Calculated properties

NiSiP in F4̄3m, no. 216, on the lattice of NiAlP; WC; magnetic moment 0.00 μB per atom
Sc₃FeO in Pm3̄m, no. 221, -0.5% biaxial strain in the (111) plane; r2SCAN+rVV10; volume 16.2 Å³ per atom
Co₂RhAl₃ in P4/mmm, no. 123; AM05; volume 11.9 Å³ per atom
CoIn2 in P4/mmm; MS1; theoretical band gap 0.00 eV
Ti₃MoCuNi in I4/mmm, no. 139; DFT-r2SCAN; density of states within about 0.4 eV of the Fermi level 1.045 states/eV per atom; highest zone-centre vibration of the computed cell 290.5 cm⁻¹
CdAlInSeTe₃ in P1, no. 1; r2SCAN+D3(BJ)-ATM; formation energy -0.60 eV per atom
wurtzite zinc oxide; OFR2; theoretical band gap 0.71 eV; vs experimental value: band gap 3.2 eV (wurtzite)
Ag₂HgSiSeTe₃ in Cm, no. 8; SG4 (remark: doubtful: the gap is so narrow that the bands may be inverted); hole mass (harmonic mean over directions) 0.108 m_e
Zr2Pd4ZnAl in P-3m1; BEEF-vdW; volume 17.6 Å³ per atom
Gadox (gadolinium oxysulfide); DFT (LDA); largest spin moment on one atom 6.877 μB; vs experimental value: ordered moment 6.78 μB (powder, for Gd, 1.8 K, magnetisation plateau above 12 T)
Si₂S₃O in C2, no. 5, +2% biaxial strain in the (010) plane; DFT-r2SCAN; volume 21.3 Å³ per atom
W₃As₄ in I4/mmm, no. 139; DFT-r2SCAN; formation energy 0.22 eV per atom
LaPbO₂Br in I4mm, no. 107; DFT (LDA); hole mass (harmonic mean over directions) 2.741 m_e
ordered KAlSe₀.₅S₁.₅ in P1, no. 1; DFT-r2SCAN; volume 31.3 Å³ per atom
GdOs₂Si₂ in I4/mmm, no. 139; DFT-PBEsol; density 11.93 g/cm³; mean distance to the nearest neighbour 2.540 Å; lattice constant a 4.121 Å; lattice constant c 9.734 Å; mean distance from the Gd site to its 16 nearest neighbours 3.177 Å
AgSbS in Pmn21, on the lattice of CuSbS; PET-OMat-S (machine-learned potential); lowest optical phonon at the zone centre (negative if imaginary) 12.39 cm⁻¹